Calculated properties

Formula, Symmetry, Case, Theory, Remark, Result, measured
Rh3In, I4/mmm, "(100) surface, 5.9 Å film", HISS, doubtful: it includes the strain energy of another functional's geometry, surface energy γ 2.18 J/m^2, -
VSnO2, R-3m, "(11-20) face, 9.1 Å film", DFT (r2SCAN), -, net magnetization 0.44 μB per atom, -
YbCeSe3, Cmcm, -, DFT (LDA), -, calculated E_gap 0.00 eV, -
Ag6TeO6, R-3, "neutral Ag vacancy, 26-atom cell", DFT (r2SCAN), -, average nearest-neighbor outward relaxation at the defect site 0.001 Å; max. displacement of host atoms 0.791 Å, -
GaAl2P3, Cmc21, -, optB86b-vdW, -, calculated direct band gap 1.793 eV, -
BaMg4In8, C2/m, "neutral V_{In} center (site 1 of 4), 26-atom cell, from the pure elements", MS-B86bl, doubtful: it includes the strain energy of another functional's geometry, defect formation enthalpy ΔHf 0.90 eV, -
η-carbide-type Ti3Cu3O, -, "Ga_{Cu} center (6-fold site), 1 in 12", SG4, -, electronic density of states near the Fermi level (within about 0.4 eV) 0.905 states/eV per atom, -
VSe2, -, "neutral vanadium-on-selenium antisite in a sheet, 36-atom cell, V-rich", optPBE-vdW, doubtful: it includes the strain energy of another functional's geometry, defect formation enthalpy ΔHf 2.00 eV, -
NiSbO2, C2221, "(001) face, 9.8 Å film", DFT (PBEsol), -, surface energy γ 0.69 J/m^2, -
Co5InAl4, P4/mmm, -, hybrid DFT (HSE06), -, electronic density of states near the Fermi level (within about 0.2 eV) 0.246 states/eV per atom, -
zircon-type ScVO4, I41/amd, -, GW (G₀W₀@PBE), -, calculated largest gap near EF 4.699 eV; calculated ε(lowest unoccupied) − ε(highest occupied) 4.699 eV, "optical gap = 3.49 eV (77 K, lowest band of the luminescence excitation spectrum)"
Fe2P2O7, C2/m, -, DFT (r2SCAN), -, largest local magnetic moment (spin contribution) 3.692 Bohr magnetons, -
PbCd2SeTe2, Cm, "(010) surface, 11.3 Å film", DFT (r2SCAN), -, conduction band minimum below the vacuum level 3.51 eV, -
Mo2CuAl9, P312, "neutral Cu_{Mo} center (next to 12 Al), 36-atom cell", r²SCAN+rVV10, -, electronic density of states near the Fermi level (within about 0.4 eV) 0.378 states/eV per atom, -
MgTaRh2, P4/mmm, "W_{Ta} center, 1 in 8", AM05, doubtful: it includes the strain energy of another functional's geometry, substitution energy E_sub 0.51 eV, -
Sc6ON4, C2/m, -, SevenNet-l3i5 (machine-learned potential), -, bulk modulus 159 GPa, -
AgTaSe2S, Cmc21, -, PET-OMAD-S (machine-learned potential), -, GH 28.77 GPa; E_Hill 77.13 GPa; ω_max(Γ) of the simulation cell 345.9 cm-1; enthalpy of mixing ΔH_mix from the Cmcm end members AgTaS3 and AgTaSe3 6.411 meV per atom; Poisson's ratio from the Hill-averaged bulk and shear moduli 0.340; aggregate compressional wave velocity VP 3.822 km s⁻¹, -
hexagonal GeO2, -, "Cd_{Ge} center, 1 in 9", hybrid DFT (HSE06), doubtful: it includes the strain energy of another functional's geometry, substitution energy E_sub 7.40 eV, -
Rb2Pt4SeS5, Cm, -, hybrid DFT (HSE06), -, conduction-band effective mass 0.47 m₀, -
SrPdP, P213, -, DFT (PBEsol), -, electronic density of states near the Fermi level (within about 0.4 eV) 0.387 states/eV per atom; GH 29.18 GPa; E_Hill 78.23 GPa; elastic tensor component C11 107.9 GPa; elastic tensor component C12 68.69 GPa; elastic tensor component C44 38.08 GPa, -
PdPt7Zn3, Cm, -, DFT (r2SCAN), -, ΔHf -0.33 eV/atom, -
Sn3GeSi10, Cm, "Ga_{Si} center (site 9 of 10), 1 in 50", DFT (r2SCAN), -, substitution energy E_sub -0.21 eV, -
Ag4CuIn, Cm, "neutral V_{In} center (13-fold site), 36-atom cell, from the pure elements", DFT (PBEsol), -, defect formation enthalpy ΔHf 1.03 eV, -
t-LaVO4, -, "Ir_{V} center, 1 in 6", DD-r²SCANH, -, calculated ε(lowest unoccupied) − ε(highest occupied) 2.801 eV, -
Ni2In3Bi, Fmm2, -, r²SCAN+rVV10, -, volume per atom 18.9 A^3/atom, -
Mg2STe, I-42d, "neutral Te_{S} center, 32-atom cell, from the pure elements", r²SCAN+SOC, doubtful: it includes the strain energy of another functional's geometry, defect formation enthalpy ΔHf 1.40 eV, -
Co2Ni2Cu3, Cm, -, DFT (PBEsol), -, electronic density of states near the Fermi level (within about 0.4 eV) 0.973 states/eV per atom; spin polarization P close to the Fermi level -43.62 %; largest local magnetic moment (spin contribution) 1.633 Bohr magnetons, -
USbSe, P4/nmm, -, DFT (LDA), -, electronic density of states near the Fermi level (within about 0.2 eV) 2.241 states/eV per atom; spin polarization P close to the Fermi level 86.98 %; largest local magnetic moment (spin contribution) 2.181 Bohr magnetons, "ordered moment = 1.5 μB (ZrSiS type, for U)"
Sc3Pd2AlGa3, P-6, -, hybrid DFT (HSE06), doubtful: the cell and its end members may not have kept one structure, enthalpy of mixing ΔH_mix from the P-6 end members Sc3Pd2Ga4 and Sc3Pd2Al4 31.11 meV per atom, -
Mg3Ga2Al, -, "(010) slab, about 7 Å thick ({001} on the underlying tetragonal axes), with In for the outermost Mg", HSE12+SOC, -, WF 4.19 eV, -
černýite (Cu2CdSnS4), -, "Zn_{Cu} center, 1 in 8", DFT (PBEsol), -, calculated largest gap near EF 0.454 eV; calculated ε(lowest unoccupied) − ε(highest occupied) 0.000 eV, "undoped Cu2CdSnS4 (tetragonal, I-42m): band gap = 1.4 eV"
MgYAuAg, F-43m, "(110) face, 9.7 Å film", HSE12+SOC, -, WF 3.27 eV, -